Computed values

formula	space group	functional	remark	highest phonon wavenumber at q = 0 (without LO–TO splitting) [cm^-1]	lab value
spinel Ag2MoO4	-	BEEF-vdW	without LO-TO splitting	829	highest zone-centre phonon = 872 cm⁻¹ (powder, 295 K, micro-Raman)
alpha-CaF2	-	LAK	without LO-TO splitting	335	highest zone-centre phonon = 323 cm⁻¹ (fluorite, single crystal, 300 K, Raman spectroscopy)
Mn3O4	I41/amd	PBE+U	without LO-TO splitting	608	highest zone-centre phonon = 660 cm⁻¹ (tetragonal spinel, single crystal, 300 K, Raman scattering)
rock-salt LaS	-	DFT-LDA	without LO-TO splitting	275	-
rutile MnF2	P42/mnm, #136	rev-vdW-DF2	without LO-TO splitting	450	highest zone-centre phonon = 476 cm⁻¹ (polarized Raman scattering at room temperature)
tetragonal BiOCl	-	B3LYP	it relaxed far from the starting structure; without LO-TO splitting	503	-
rock-salt LiBr	-	HSE	without LO-TO splitting	143	LiBr (Fm-3m): highest zone-centre phonon = 171 cm⁻¹ (film, 295 K, far-infrared transmission minimum)
kyawthuite (BiSbO4)	C2/c	LAK	without LO-TO splitting	768	highest zone-centre phonon = 783 cm⁻¹ (powder, Raman)
monoclinic perovskite BiMnO3	C2/c, #15	BEEF-vdW	without LO-TO splitting	503	highest zone-centre phonon = 637 cm⁻¹ (at 300 K, by Raman spectroscopy, on a single crystal)
rock-salt MnO	Fm-3m	revPBE+D3	D3 may have made this false; without LO-TO splitting	169	highest zone-centre phonon = 262.1 cm⁻¹ (rock salt, paramagnetic, 300 K, inelastic neutron scattering)
monoclinic GaTe	C2/m	r2SCAN0	without LO-TO splitting	293	highest zone-centre phonon = 283 cm⁻¹ (monoclinic layered, single crystal, 300 K, micro-Raman)
sellaite (MgF2)	-	HSE06+D3	without LO-TO splitting	528	highest zone-centre phonon = 515 cm⁻¹ (polarized Raman scattering at room temperature)
B1 MgO	-	AM05	without LO-TO splitting	381	highest zone-centre phonon = 396 cm⁻¹ (rocksalt, single crystal, 300 K, infrared spectroscopic ellipsometry)
monoclinic FePS3	C2/m, #12	PET-OMat, harmonic, on a structure that the potential relaxed and DFT didn't	without LO-TO splitting	550	highest zone-centre phonon = 579 cm⁻¹ (single crystal, 295 K, Raman)
rhombohedral CdCl2	R-3m, #166	rVV10	without LO-TO splitting	223	-
cubic BaZrO3	Pm-3m, #221	r2SCAN, harmonic	without LO-TO splitting	495	highest zone-centre phonon = 516 cm⁻¹ (cubic perovskite, single crystal, infrared reflectivity with Kramers-Kronig analysis)